crystal, space group, system, method, remark, result, lab value
Ga1 In2 N1 Sb2, I-4m2, "(100) surface plane, 8.2 Å film", DFT (PBEsol), -, electronic density of states near the Fermi level (within about 0.2 eV) 0.177 states/eV per atom, -
Al2 Ga4 N1 P5, C2, "Zn_Al, 1 in 6", r2SCAN meta-GGA, -, cell parameter a 5.274 Å; b-axis lattice constant 15.80 Å; lattice parameter c 5.298 Å; average nearest-neighbor distance at the doped site 2.068 Å; change in cell volume per atom -0.038 %, -
Li6MnCl8, Fm-3m, -, r2SCAN+rVV10, -, total magnetic moment per atom 0.3 μB per atom, -
β-Sn3N4, P63/m, "(0001) surface, 6.9 Å film", DFT-LDA, "doubtful: the cells may differ in a second way, such as a distortion that only some of them made, so their differences needn't come from the stated change", valence band maximum below the vacuum level 5.4 eV, Sn3N4 (Fd-3m): ionisation energy 5.9 eV (film)
KF, Fm-3m, -, DFT (PBE), -, cell volume per atom 20 A^3/atom, volume 19.11 Å³/atom (diffraction)
Mo6 Ti1, C2/m, -, DFT (PBEsol), without LO-TO splitting, highest Γ-point phonon frequency 275 cm^-1, -
C1 Ge1 Si2, Pmn21, "(100) surface plane, 6.8 Å film", DFT (PBEsol), -, theoretical E_gap 0.3 eV, -
HfTi3O8, P2/m, "N substituting for O (site 1 of 4), 12.5% N", DFT (PBE), -, net μ_spin per cell 1 μB; largest atomic spin magnetic moment 0.852 μB, -
W2SSe2Te, P3m1, "P substituting for Se (site 2 of 2), 5.56% P", r2SCAN+D3(BJ), -, cell parameter a 3.321 Å; lattice parameter c 13.09 Å; mean dopant-site bond length (CN = 3) 2.381 Å; change in cell volume per atom -0.367 %, -
K2NiF4-type Sr2RuO4, -, -, DFT (PBE), -, electronic density of states near the Fermi level (within about 0.4 eV) 0.488 states/eV per atom, -
ordered AlP0.25As0.5Sb0.25, P3m1, "V_As^0 (site 1 of 2), 32-atom cell", PBE+D3(BJ), doubtful, net μ_spin per cell 0.140 μB; largest atomic spin magnetic moment 0.007 μB, -
Ag3Sb, Pmm2, "Zn substituting for Ag (site 3 of 3), 8.33% Zn", r2SCAN meta-GGA, -, electronic density of states near the Fermi level (within about 0.4 eV) 0.296 states/eV per atom, -
N8 Si1 Ti5, I-4, "N_i^0, 28-atom cell, from the pure elements", DFT (PBE), -, ΔEf 1.9 eV, -
S1 Se1 W1, Pm, "nanosheet, 1 layer", PBE+D3(BJ), -, avg. NN distance rNN 2.456 Å; z_max − z_min of the atomic positions 3.264 Å; cell parameter a 3.222 Å, -
smithsonite (ZnCO3), R-3c, -, MACE-MPA-0 (machine-learned potential), -, cell volume per atom 10 A^3/atom, volume 9.39 Å³/atom (diffraction)
ordered Mg0.5Cd0.5Te, P3m1, "(11-20) surface plane, 6.9 Å film", WC, -, conduction band minimum below the vacuum level 3.1 eV, -
B4AlSb5, Imm2, -, DFT (PBE), -, formation energy from the elements 0.4 eV atom⁻¹, -
HgZn3S4, P3m1, "(11-20) surface, 3.9 Å film", PBE+D3(BJ), doubtful: it includes the strain energy of another functional's geometry, specific surface energy 0.4 J m⁻², -
Mo2 W1, Fmmm, "(001) surface plane, 20.0 Å film", PET-OMAD-S (machine-learned potential), -, specific surface energy 3.0 J m⁻², -
La1 Nb1 O8 Si2, I-4m2, -, DFT (PBEsol), without LO-TO splitting, highest Γ-point phonon frequency 1031 cm^-1, -
Au1 Na2, I4/mcm, "V_Na^0, 24-atom cell, Na-rich", MACE-MPA-0 (machine-learned potential), -, ΔEf 0.6 eV, -
ordered PdSe1.25S0.75, R3, -, DFT (PBE), -, density ρ 6.512 g/cm^3; avg. NN distance rNN 2.380 Å; cell parameter a 8.714 Å; lattice parameter c 10.66 Å; Se–neighbour distance averaged over the 4 closest atoms 2.541 Å; S–neighbour distance averaged over the 4 closest atoms 2.481 Å, -
BaSrHfTiO6, Pmmm, -, MACE-MPA-0 (machine-learned potential), doubtful: the cell and its end members may not have kept one structure, ΔE_mix vs. Cmmm BaSrHf2O6 and Cmmm BaSrTi2O6 11.49 meV atom⁻¹, -
WN, P63mc, -, MACE-MPA-0 (machine-learned potential), -, cell volume per atom 12 A^3/atom, WN (P-6m2): volume 10.23 Å³/atom (diffraction)